Simulation summary

| formula | symmetry | system | functional | remark | result | experiment |
|---|---|---|---|---|---|---|
| AuSi4 | Ccce | - | DFT-LDA | doubtful: the k-mesh, or the interpolation on it, may be too coarse | density of states N(E) averaged over approximately EF ± 0.2 eV 0.388 states/eV per atom | - |
| SrRhHgGa2 | P4/mmm | - | vdW-DF3-opt2 | - | density of states N(E) averaged over approximately EF ± 0.2 eV 0.565 states/eV per atom | - |
| AlMo5 | Cmmm | - | r2SCAN+rVV10 | - | density of states N(E) averaged over approximately EF ± 0.2 eV 0.788 states/eV per atom | - |
| Hf2Ru3N5 | I4/mmm | with the lattice vectors of Hf2Ti3N5 | DFT (PBEsol) | - | density of states N(E) averaged over approximately EF ± 0.2 eV 0.608 states/eV per atom; spin polarization ratio near the Fermi energy 4.43 %; largest single-site spin moment (m_max) 0.885 μ_B | - |
| ZrSnS2Se2 | - | sheet, -0.5% biaxial strain in its plane | DFT (PBEsol) | - | density of states N(E) averaged over approximately EF ± 0.2 eV 0.159 states/eV per atom; strain energy per atom 0.515 meV/atom; mean in-plane stress (σxx + σyy)/2 (negative in compression) -0.386 N/m | - |
| Ru2Al2Co | R3m | on the lattice of Ru2Rh2Co | DFT (PBEsol) | - | density of states N(E) averaged over approximately EF ± 0.2 eV 0.913 states/eV per atom; spin polarization ratio near the Fermi energy -0.29 %; largest single-site spin moment (m_max) 0.695 μ_B | - |
| alpha-Sr2VO4 | - | biaxially strained by -1.5% in the (001) plane | mBEEF | - | density of states N(E) averaged over approximately EF ± 0.2 eV 0.213 states/eV per atom; spin polarization ratio near the Fermi energy 99.44 %; largest single-site spin moment (m_max) 1.052 μ_B | - |
| Pd4CuIn5 | P3m1 | - | DFT (PBEsol) | - | density of states N(E) averaged over approximately EF ± 0.2 eV 0.425 states/eV per atom | - |
| Ta2GaGe | P6_3/mmc | - | rSCAN | - | density of states N(E) averaged over approximately EF ± 0.2 eV 0.547 states/eV per atom | - |
| InTi3Bi5 | P6/mmm | - | DFT (PBEsol) | doubtful | density of states N(E) averaged over approximately EF ± 0.2 eV 0.771 states/eV per atom | - |
| Ta7Co | Im-3m | - | HSE12s | - | density of states N(E) averaged over approximately EF ± 0.2 eV 0.802 states/eV per atom | - |
| Pd3Au2In2 | C2/m | - | r2SCAN meta-GGA | - | density of states N(E) averaged over approximately EF ± 0.2 eV 0.297 states/eV per atom | - |
| MoMg6 | Fm-3m | - | r2SCAN+SOC | - | density of states N(E) averaged over approximately EF ± 0.2 eV 0.959 states/eV per atom | - |
| VIr2Zn | P4/mmm | - | DFT-LDA | - | density of states N(E) averaged over approximately EF ± 0.2 eV 0.744 states/eV per atom; ⟨vF⟩ 5.057 10⁵ m/s | - |
| Nb3MoN4 | P-6m2 | biaxially strained by +0.5% in the (0001) plane | DFT-LDA | - | density of states N(E) averaged over approximately EF ± 0.2 eV 0.278 states/eV per atom | - |
| USbBi | P4/nmm | biaxially strained by +3.6% in the (100) plane | r2SCAN+SOC | - | density of states N(E) averaged over approximately EF ± 0.2 eV 0.693 states/eV per atom; largest single-site spin moment (m_max) 2.140 μ_B; maximum on-site orbital magnetic moment (absolute value) 1.219 μ_B | - |
| TiMo3 | Fm-3m | - | DFT (PBEsol) | - | density of states N(E) averaged over approximately EF ± 0.2 eV 0.778 states/eV per atom; ⟨vF⟩ 5.839 10⁵ m/s | - |
| WMoIrCu | Pmm2 | under an applied pressure of 10 GPa | DFT (PBEsol) | - | density of states N(E) averaged over approximately EF ± 0.2 eV 0.648 states/eV per atom; ⟨vF⟩ 4.212 10⁵ m/s | - |
| Au2SnSb2 | R-3m | under biaxial strain of +3% in the (0001) plane, other dimensions fixed | DFT-LDA | - | density of states N(E) averaged over approximately EF ± 0.2 eV 0.518 states/eV per atom; strain energy per atom 23.44 meV/atom; mean biaxial stress (tension positive) 5.027 GPa | - |
| α-cobalt | P6_3/mmc | ε_[1-100] = -2.4%, uniaxial | DFT (PBEsol) | - | density of states N(E) averaged over approximately EF ± 0.2 eV 0.860 states/eV per atom; spin polarization ratio near the Fermi energy -62.41 %; largest single-site spin moment (m_max) 1.553 μ_B; strain energy per atom 6.384 meV/atom; uniaxial normal stress (compression negative) -7.946 GPa | unstrained Co (P63/mmc): ordered moment 1.71 μB (powder, for Co) |
| Mg2Sn2HgTe5 | P1 | with the lattice vectors of Cd2Sn2HgTe5 | DFT (PBEsol) | - | density of states N(E) averaged over approximately EF ± 0.2 eV 0.257 states/eV per atom | - |
| MoSnS2Se2 | C2/m | - | r2SCAN+rVV10 | - | density of states N(E) averaged over approximately EF ± 0.2 eV 0.419 states/eV per atom; G_VRH 26.19 GPa; Young's modulus (Voigt–Reuss–Hill average) 64.31 GPa; ν (Hill average) 0.228 | - |
| Ca2IrGaO6 | C2/m | - | DFT (PBEsol) | doubtful: two programs disagree under PBEsol | density of states N(E) averaged over approximately EF ± 0.2 eV 0.551 states/eV per atom; spin polarization ratio near the Fermi energy -33.70 % | - |
| Lu3Zn4Si2 | P-62m | - | r2SCAN+SOC | - | density of states N(E) averaged over approximately EF ± 0.2 eV 0.333 states/eV per atom | - |